[r2SCAN meta-GGA] yttrium zirconate (space group Amm2): elastic shear modulus = 71 GPa, modulus of elasticity = 190 GPa
[r2SCAN meta-GGA] NaCr3Se5 (space group Cmcm), (130) face: electron work function = 4.85 eV
[r2SCAN meta-GGA] Ni2Au (space group P6/mmm): cell volume per atom = 13.1 Å3/atom
[HSE06 hybrid DFT] RbTlGe2Te3 (space group C2): calculated electronic band gap = 1.59 eV
[r2SCAN meta-GGA] Cu5InO4 (space group P-3m1): mass per unit volume = 6.59 g/cm^3, energy above the convex hull of competing phases = 243 meV atom⁻¹, cohesive energy per atom = 3.93 eV/atom, DOS at the Fermi level = 0.32 per eV per atom
[r2SCAN+rVV10] La2Te3 (space group P42/nmc): cell volume per atom = 35.7 Å3/atom
[r2SCAN meta-GGA] V3Mn3C4 (space group C2/m), (201) surface: surface energy γ = 1.78 J m-2
[r2SCAN meta-GGA] Ba2Sc2Te5 (space group Immm): mass per unit volume = 5.46 g/cm^3, energy above the convex hull of competing phases = 36 meV atom⁻¹, cohesive energy per atom = 4.33 eV/atom
[r2SCAN meta-GGA] ZnPd2SiO5 (space group I-42d): mass per unit volume = 5.84 g/cm^3, energy above the convex hull of competing phases = 92 meV atom⁻¹, cohesive energy per atom = 4.72 eV/atom
[r2SCAN meta-GGA] AuCd (space group P2_13): calculated electronic band gap = 0.00 eV
[r2SCAN+rVV10] FePo2 (space group P-3m1): largest local moment = 2.85 μB, saturation magnetization = 0.00 T, Fermi-level spin polarization magnitude = 0.00 %, magnetic energy difference ΔE = E_other − E_FM (lowest-energy other order) = -55 meV per magnetic atom
[r2SCAN+rVV10] VWN3 (space group Pca2_1): mass per unit volume = 9.01 g/cm^3, energy above the convex hull of competing phases = 124 meV atom⁻¹, cohesive energy per atom = 6.31 eV/atom
[r2SCAN+rVV10] BiPa2S6 (space group P-1): cell volume per atom = 21.4 Å3/atom
[r2SCAN meta-GGA] Fe4Co3Ga (space group P4/mbm): cell volume per atom = 11.6 Å3/atom
[r2SCAN+rVV10] BiGeRuO7 (space group P-1) (remark: the magnetic order is undecided): magnetic moment per atom = 0.10 Bohr magnetons per atom
[r2SCAN meta-GGA] Ba3ZrO5 (space group C2): enthalpy of formation = -3.23 eV/atom
[r2SCAN+rVV10] Ir2O5 (space group C2/c): largest local moment = 0.26 μB, saturation magnetization = 0.00 T, Fermi-level spin polarization magnitude = 0.00 %, magnetic energy difference ΔE = E_other − E_FM (lowest-energy other order) = -14 meV per magnetic atom
[r2SCAN meta-GGA] Cu2Ti2O5 (space group P2): cell volume per atom = 12.0 Å3/atom
[HSE06 hybrid DFT] TlFeO3 (space group P6_3/mmc): calculated electronic band gap = 1.81 eV
[r2SCAN+U+rVV10] Co(SO4)F (space group P-1): elastic shear modulus = 36 GPa, modulus of elasticity = 89 GPa
[r2SCAN meta-GGA] LuCo3Cr4O12 (space group Im-3): calculated electronic band gap = 0.62 eV
[r2SCAN meta-GGA] BaSr2Mn4Hg2As4 (space group I4/mmm): elastic shear modulus = 22 GPa, modulus of elasticity = 57 GPa
[r2SCAN+D4] bismuth antimonide (space group Pnma): enthalpy of formation = 0.03 eV/atom
[r2SCAN meta-GGA] YMnGe (space group P4/nmm): calculated electronic band gap = 0.00 eV
[r2SCAN meta-GGA] zircon-type lutetium phosphate: bulk modulus K = 163 GPa; vs measured: bulk modulus = 169.3 GPa (Hill average of elastic constants measured by Brillouin scattering)
[r2SCAN meta-GGA] Th10Hf5TiO32 (space group P2): mass per unit volume = 9.49 g/cm^3, energy above the convex hull of competing phases = 42 meV atom⁻¹, cohesive energy per atom = 7.86 eV/atom
[r2SCAN meta-GGA] Mn13Si11N24 (space group P-4): cell volume per atom = 10.6 Å3/atom
[r2SCAN+rVV10] AlNbMoO7 (space group P-1): calculated electronic band gap = 3.12 eV
[r2SCAN meta-GGA] TiGeRuO6 (space group Pc): mass per unit volume = 5.83 g/cm^3, energy above the convex hull of competing phases = 14 meV atom⁻¹
[r2SCAN meta-GGA] Mn2NiGa (space group Fm-3m): cell volume per atom = 13.4 Å3/atom
[the learned potential PET-MAD, at its own relaxed structure and not DFT's] Ba2BeO3 (space group C2/m): MLIP-relaxed volume = 15.52 Å3/atom, ML-potential energy of formation for structures optimised with the same potential = -2.862 eV/atom, energy relative to competing phases from a machine-learning potential at its own optimized geometries = 46 meV atom⁻¹
[r2SCAN+U] NiMoO3 (space group P1): enthalpy of formation = -1.59 eV/atom